Task: estimate the HSE result for orthorhombic BaGa4O7 in Pmn21, No. 31 (biaxially strained by -0.5% in the (001) plane).
Answer: lattice constant a 13.20 Å, b-axis lattice constant 5.278 Å, unit-cell parameter c 5.061 Å, volumetric mass density 4.976 g/cm³, average nearest-neighbour interatomic distance 1.884 Å and shortest bond length from O to its first coordination sphere 1.807 Å

Q: What does SCAN+rVV10 give for a nanosheet of BiGeSbTe4 (remark: doubtful)?
A: The electron affinity is 4.88 eV.

Q: What does BLYP give for tetragonal Al2Ir2MnNb2Ni in P-4m2, No. 115?
A: The DOS near EF (about ±0.2 eV) is 0.573 states/eV per atom.

Q: What does r²SCAN give for rhombohedral Be3S5Se2Zn4 in R3m, No. 160 (shear strain of +2.25% between the [1-100] and [0001] directions)?
A: The computed band gap is 3.24 eV.

Task: estimate the PBE+U result for Sr2Fe2Ti4O13 in C2/m.
Answer: maximum site-projected spin moment 4.260 Bohr magnetons

Task: estimate the GGA-PBEsol result for hexagonal BFe6Si2 in P-62m, No. 189.
Answer: magnetic moment 1.33 Bohr magnetons per atom

Q: What does PET-OMat-S (machine-learned potential) give for Sc8In2AlGa in Imm2 (+1.5% biaxial strain in the (100) plane)?
A: The mean atomic volume is 22.6 A^3/atom.

Task: estimate the SevenNet-l3i5 (machine-learned potential) result for cubic Mg2NbO6Sc in Fm-3m, No. 225.
Answer: mean atomic volume 12.9 A^3/atom

Task: estimate the GGA-PBEsol result for Sr3Rh7Cu2 in R-3m (at 5 GPa).
Answer: mean atomic volume 16.8 A^3/atom

Task: estimate the mBJ result for zinc-blende BeS in F-43m (-1.5% biaxial strain in the (111) plane).
Answer: hole effective mass mh* harmonically averaged over directions 0.542 m_e

Experiment gives unstrained GeAs2Te4 (trigonal, R-3m) a = 4.083, c = 40.38 Å and a density of 6.26 g/cm³ (X-ray density).
Task: estimate the r2SCAN+rVV10 result for GeAs2Te4 in R-3m (+0.5% biaxial strain in the (0001) plane).
Answer: lattice constant a 4.110 Å, unit-cell parameter c 40.08 Å, volumetric mass density 6.229 g/cm³, average nearest-neighbour interatomic distance 2.881 Å, shortest bond length from Te to its first coordination sphere 2.837 Å and largest Te–ligand distance in the first coordination shell 3.006 Å

Task: estimate the r²SCAN result for AlGaB4 in Fmm2.
Answer: mean atomic volume 9.0 A^3/atom

Q: What does GGA-PBEsol give for orthorhombic Pb4SSe2Te in F222, No. 22 (biaxially strained by +3% in the (110) plane) (remark: doubtful: it relaxed to a cell whose proportions differ from the given one's by over 8%)?
A: The strain energy per atom is 14.66 meV per atom and the ⟨σ∥⟩ (tension positive) is 2.593 GPa.

In the lab, unstrained Cu2O (Pn-3m) shows a volume of 12.97 Å³/atom (diffraction).
Q: What does PET-MAD-S 1.6 (machine-learned potential) give for orthorhombic Cu2O in Imma, No. 74 (biaxially strained by +0.5% in the (010) plane) (remark: doubtful: it relaxed to a cell whose proportions differ from the given one's by over 8%)?
A: The mean atomic volume is 13.3 A^3/atom.

Task: estimate the DFT-LDA result for monoclinic CuGaTe2 in Pm, No. 6 (biaxially strained by +0.8% in the (001) plane).
Answer: DOS near EF (about ±0.2 eV) 0.048 states/eV per atom

Task: estimate the MACE-MPA-0 (machine-learned potential) result for hexagonal Au2Mo in P6/mmm, No. 191.
Answer: E_form 0.33 eV per atom

Task: estimate the GGA-PBEsol result for cubic Sb2U in Pa-3, No. 205 (remark: without LO-TO splitting).
Answer: highest phonon wavenumber at q = 0 (without LO–TO splitting) 137 cm-1

Task: estimate the PBE+U result for rhombohedral Mn4O12SrV3 in R-3, No. 148.
Answer: E_form -2.25 eV per atom

Task: estimate the r²SCAN result for cubic IrRh7 in Fm-3m, No. 225.
Answer: E_form -0.01 eV per atom

Task: estimate the DD-r2SCANH result for NaSc2SbO6 in R3.
Answer: computed band gap 6.16 eV

Task: estimate the GGA-PBEsol result for IrMn7 in Fm-3m.
Answer: DOS near EF (about ±0.2 eV) 1.515 states/eV per atom and maximum site-projected spin moment 0.000 Bohr magnetons

Q: What does BEEF-vdW give for rhombohedral As8Te3 in R-3m, No. 166 (remark: doubtful: it includes the strain energy of another functional's geometry)?
A: The E_form is 0.07 eV per atom.

Task: estimate the HLE17 result for monoclinic C28H22O2S4 in P21/c, No. 14 (P = 1.5 GPa).
Answer: hole effective mass mh* harmonically averaged over directions 1.592 m_e

Task: estimate the HSE result for monoclinic Cu2MgSSnTe3 in Cm, No. 8 (lattice parameters set to Cu2CdSnSTe3 values).
Answer: computed smallest valence-to-conduction band gap at the same k-point 0.914 eV